Simulation summary

Formula & Space group & Case & Method & Result & experimental value \\
\hline
Ni$_{4}$TiSc & #216 & - & r²SCAN & density of states N(E) averaged over approximately E$_{F}$ ± 0.2 eV 0.852 states/eV per atom & - \\
3R-copper aluminum dioxide & - & +1.6% uniaxial deformation along [11-20], cell otherwise fixed & r²SCAN+D4 & frequency of the lowest Γ-point optical mode (negative values denote imaginary frequencies) 157.9 cm-1; average high-frequency dielectric constant 5.224; orientationally averaged refractive index in the long-wavelength limit 2.286 & unstrained CuAlO2 (R-3m): electronic permittivity = 5.1 (single crystal, in the basal plane, fit to refractive-index dispersion from interference fringes) \\
ilmenite-type zinc tin trioxide & - & - & r²SCAN & cell volume per atom 11.4 Å³ per atom & - \\
Sn$_{2}$ZnMgP$_{3}$Sb & #1 & - & HSE06 & cell volume per atom 25.9 Å³ per atom & - \\
Zn$_{3}$MgS$_{2}$Se$_{2}$ & #5 & - & PET-OMAD-S (machine-learned potential) & cell volume per atom 21.6 Å³ per atom & - \\
Pb$_{4}$MgS$_{5}$ & #166 & - & r²SCAN & reciprocal of the direction-averaged inverse hole effective mass 0.194 mₑ & - \\
CrNb$_{3}$ & #123 & - & PBEsol & density of states N(E) averaged over approximately E$_{F}$ ± 0.2 eV 1.109 states/eV per atom; average band velocity magnitude at E$_{F}$ 4.636 10⁵ m/s; Voigt–Reuss–Hill shear modulus 35.01 GPa; VRH Young's modulus 99.14 GPa; elastic stiffness coefficient c$_{11}$ 294.0 GPa; elastic stiffness coefficient c$_{12}$ 161.8 GPa & - \\
Ga$_{3}$La$_{2}$C & #44 & - & PET-OMAD-S (machine-learned potential) & Voigt–Reuss–Hill shear modulus 36.20 GPa; VRH Young's modulus 93.48 GPa; Poisson's ratio (Voigt–Reuss–Hill average) 0.291; longitudinal sound speed in the polycrystalline material 4.231 km/s; speed of sound (shear waves, polycrystal) 2.296 km/s; θ$_{D}$ from the mean sound velocity 280.4 K & - \\
PbCsO$_{6}$I & #149 & at 5 GPa & r²SCAN & (V − V$_{0}$)/V$_{0}$ -9.667 % & - \\
MgMn3SeSTe2 & Pm & on the lattice of MgCd3SeSTe2 & LDA & maximum site-projected spin moment 4.833 Bohr magnetons & - \\
RuLaSi & #129 & - & vdW-DF3-opt2 & cell volume per atom 21.1 Å³ per atom & volume = 20.92 Å³/atom (diffraction) \\
Mg2ZnO3 & I4/mmm & -0.8% uniaxial strain along [001] & PBEsol & cell volume per atom 9.5 Å³ per atom & - \\
TlNa$_{4}$I$_{5}$ & #71 & - & PBEsol & cell volume per atom 34.7 Å³ per atom & - \\
Mo$_{5}$Ti & #65 & - & r²SCAN+SOC & cell volume per atom 15.6 Å³ per atom & - \\
CdMg$_{5}$Te$_{6}$ & #6 & - & PBEsol & Γ-point frequency of the computational cell's topmost phonon branch 272.1 cm-1; MgTe–CdTe mixing energy (R3m endmembers as reference) 0.837 meV per atom & - \\
LaYV2O8 & I-4m2 & at 3 GPa & TM & cell volume per atom 13.9 Å³ per atom & - \\